AlGaP$_{2}$ (P$\bar{4}$m2) was studied in PET-OMat-S (machine-learned potential), where its mean atomic volume equals 20.9 Å^3/atom. Within r²SCAN+D4, LiBiO3 (R-3) is found to have a mean atomic volume of 12.3 Å^3/atom. InSc$_{3}$N$_{4}$ (Pmmm) was studied in PBEsol, where its mean atomic volume equals 11.6 Å^3/atom. α-SnO (P4/nmm) was studied in PBE+D3(BJ), where its mean atomic volume equals 17.5 Å^3/atom. Measurements on it find a volume of 17.48 Å³/atom (diffraction). Within PET-MAD-S 1.6 (machine-learned potential), delafossite CuInO2 (R-3m) is found to have a mean atomic volume of 13.7 Å^3/atom. In experiments on it, the volume is 13.60 Å³/atom (diffraction). Within PET-OMAD-S (machine-learned potential), Ge2S3Se (R-3m) is found to have a mean atomic volume of 19.5 Å^3/atom. Within PBEsol, InScSnSe$_{4}$ (F222) is found to have a mean atomic volume of 25.2 Å^3/atom. Within revPBE, Li (Fm$\bar{3}$m) is found to have a mean atomic volume of 21.1 Å^3/atom. As measured, it has a volume of 21.35 Å³/atom (diffraction). rock-salt AlN was studied in r2SCAN, where its mean atomic volume equals 8.2 Å^3/atom. In experiments on AlN (P63mc), the volume is 10.43 Å³/atom (diffraction). Within PET-MAD-S 1.6 (machine-learned potential), MoWGe$_{2}$Si$_{2}$ (C2/m) is found to have a mean atomic volume of 14.1 Å^3/atom. Rb2AgInCl6 double perovskite (Fm-3m) was studied in PET-MAD-S 1.6 (machine-learned potential), where its mean atomic volume equals 28.2 Å^3/atom. Ag$_{2}$BaAs$_{2}$ (I4/mmm) was studied in PBE, where its mean atomic volume equals 24.0 Å^3/atom. As measured, it has a volume of 23.02 Å³/atom (295 K, diffraction). Within LDA, tetragonal TaNaO$_{3}$ is found to have a mean atomic volume of 11.5 Å^3/atom. In experiments on TaNaO3 (Pnma), the volume is 12.54 Å³/atom (diffraction). GeSiO4 (Pc) was studied in PET-OMAD-S (machine-learned potential), where its mean atomic volume equals 15.3 Å^3/atom. CoAl3 (R-3m) was studied in PBEsol, where its mean atomic volume equals 14.0 Å^3/atom. hexagonal ZnTe (P6$_{3}$mc) was studied in PET-OMAD-S (machine-learned potential), where its mean atomic volume equals 28.0 Å^3/atom. Measurements on it find a volume of 27.59 Å³/atom (diffraction).